## Ti$_2$WMoSi$_4$ [Pmm2, #25]
DFT (PBE) results
remark: doubtful: it includes the strain energy of another functional's geometry
E$_{form}$: -0.33 eV atom⁻¹

## Sn$_4$Ge$_2$SeTe$_5$ [P3m1, #156]
SevenNet-0 (machine-learned potential) results
elastic constant C$_{11}$: 51.71 GPa
elastic constant C$_{12}$: 22.44 GPa
elastic constant C$_{13}$: 22.47 GPa
elastic constant C$_{33}$: 36.18 GPa
elastic constant C$_{44}$: -8.01 GPa

## rock-salt SnTe
rev-vdW-DF2 results
cell volume per atom: 33.8 A^3/atom
experimental value: volume = 31.55 Å³/atom (diffraction)

## NaCl-type KH
GW (G0W0 from PBE) results
theoretical band-gap energy: 6.12 eV

## γ-Nb$_4$N$_3$ [I4/mmm, #139]
DFT (PBE) results
theoretical band-gap energy: 0.00 eV
experimental value: NbN0.75 (alloy): band gap = 0 eV (metallic, no gap)

## MgZnPI [P3m1, #156]
DFT (PBEsol) results
bulk modulus B$_0$: 31 GPa

## Ge$_2$BiSbTe$_5$ [R3m, #160]
PBE0 results
remark: doubtful: the step to a band edge, which was taken from another method's bands, may not hold here
theoretical band-gap energy: 0.63 eV

## bromellite (BeO), +1.6% strain applied along the [0001] axis
PBEsol+D3(BJ) results
theoretical minimum direct band gap: 7.472 eV
experimental value: unstrained BeO (wurtzite, P63mc): band gap = 10.6 eV

## CaSnO$_3$ [R$\bar{3}$, #148], +1% strain applied along the [0001] axis
PET-OMAD-S (machine-learned potential) results
cell volume per atom: 13.4 A^3/atom
experimental value: unstrained CaSnO3 (R-3): volume = 13.29 Å³/atom (diffraction)

## Ba$_2$ZrPbO$_6$ [Fm$\bar{3}$m, #225]
DFT (PBE) results
electron effective mass: 0.36 m_0

## TaAg [Cmmm, #65]
RPBE results
cell volume per atom: 18.3 A^3/atom

## wurtzite GaAs [P63mc]
DFT (PBE) results
lowest zone-centre optic mode frequency (negative when imaginary): 55.72 cm-1